Computed values

Crystal & Symmetry & Case & Method & Remark & Result & observed \\
\hline
Fe4Ni & I4/mmm & - & MEAM (force field) & without LO-TO splitting & highest-frequency Γ mode without LO–TO splitting 276 cm^-1 & - \\
Ca3AsSb & No. 25 & biaxial ε∥ = +1%, (001) plane & GGA-PBE & doubtful & total (electronic + ionic) dielectric constant 11.4 & - \\
ScCrH2 & No. 47 & - & GGA-PBEsol & - & cell volume per atom 10.0 Å^3/atom & - \\
Li2RhGaO4 & No. 164 & in the Li2RhScO4 lattice & GGA-PBEsol & - & ⟨dNN⟩ 1.859 Å; average Ga-site bond length (6 nearest neighbors) 2.076 Å & - \\
Sc2O3 & No. 164 & - & DFT-LDA & - & theoretical smallest valence-to-conduction band gap at the same k-point 3.850 eV & Sc2O3 (Ia-3): band gap = 5.7 eV \\
Au2InGaO4 & C2/m & - & r2SCAN meta-GGA & - & average Au-site bond length (2 nearest neighbors) 2.068 Å & - \\
MgZnO2 & No. 160 & +3% (0001) biaxial strain, out-of-plane dimension fixed & GGA-PBE & - & theoretical smallest valence-to-conduction band gap at the same k-point 1.494 eV & MgZnO2 (alloy, P63mc): band gap = 4.5 eV (film) \\
BN & P-6m2 & +3% biaxial strain in the (0001) plane & GFN1-xTB (tight binding) & - & theoretical E_gap 3.74 eV & unstrained BN (P-6m2): optical gap = 6.04 eV (deep-UV cryogenic micro-photoluminescence of the exciton) \\
Cr2MnAl3O9 & No. 4 & - & PBE+U & - & cell volume per atom 10.6 Å^3/atom & - \\
Zn6SeTe5 & No. 156 & - & Stillinger-Weber (force field) & without LO-TO splitting & highest-frequency Γ mode without LO–TO splitting 304 cm^-1 & - \\
diamond-cubic Ge & - & - & GGA-PBE & - & modulus of rigidity (Hill average) 44.76 GPa; E_Hill 107.4 GPa; stiffness matrix element C11 104.4 GPa; stiffness matrix element C12 37.24 GPa; stiffness matrix element C44 54.26 GPa; νH 0.200 & shear modulus = 56.6 GPa (diamond, isotropic polycrystal average), Young's modulus = 136 GPa (diamond, isotropic polycrystal average), C11 = 129.2 GPa (single crystal, 293 K, ultrasonic), C12 = 48.2 GPa (single crystal), C44 = 67.1 GPa (single crystal, 298 K), Poisson's ratio = 0.278 (diamond cubic, 125 to 375 K) \\
InSbSTe2 & - & sheet, on the lattice of BiSbSTe2 & GGA-PBEsol & - & ⟨dNN⟩ 2.832 Å; z_max − z_min of the atomic positions 6.692 Å; average In-site bond length (6 nearest neighbors) 2.967 Å & - \\
D019 Fe3Sn & No. 194 & - & GGA-PBE & - & cell volume per atom 13.9 Å^3/atom & volume = 13.98 Å³/atom (diffraction) \\
SnGeSeS3 & No. 1 & - & GGA-PBEsol & - & cell volume per atom 26.3 Å^3/atom & - \\
SnO2 & No. 154 & in the TiO2 lattice & MACE-MPA-0 (machine-learned potential) & - & lowest zone-centre optic mode frequency (negative when imaginary) 72.45 cm^-1 & - \\
Sc3BAl2N6 & No. 38 & - & PET-MAD-S 1.6 (machine-learned potential) & - & lowest zone-centre optic mode frequency (negative when imaginary) -657.3 cm^-1 & - \\